Computed values

IrCo₃ (Imm2) by DFT-PBEsol => volume 11 Å³/atom
wurtz-kesterite Ag₂ZnSiS₄ by PET-MAD-S 1.6 (machine-learned potential) => volume 21 Å³/atom
orthorhombic InVO₄, +1% equibiaxial strain in (001) by DFT-PBEsol => volume 14 Å³/atom; vs experimental value: unstrained InVO4 (Cmcm): volume = 13.53 Å³/atom (diffraction)
C3H12BN (R3m), at 3 GPa by r2SCAN+D3(BJ) => volume 7 Å³/atom
YbH₄N₂ (I4₁/amd) by DFT-PBEsol => volume 9 Å³/atom; vs experimental value: volume = 10.04 Å³/atom (293 K, diffraction)
BaTiPb₂O₆ (F-43m) by SevenNet-0 (machine-learned potential) => volume 14 Å³/atom
AgCu₇ (Fm-3m) by vdW-DF => volume 13 Å³/atom
Be₂Zn₂STe₃ (R3m) by DFT-HSE06 => volume 23 Å³/atom
Ti₂WRuN₄ (P-6m2) by r2SCAN-L => volume 10 Å³/atom
Fe2Pt3Ni3 (Cm) by DFT-r2SCAN => volume 13 Å³/atom
Cu₄Zn₂SiGeS₈ (C2), uniaxial strain ε = +3% along [010] by DFT-HSE06 => volume 19 Å³/atom
CoPdNi₂Si₄ (Pm), -1.5% equibiaxial strain in (001) by DFT-PBEsol => volume 12 Å³/atom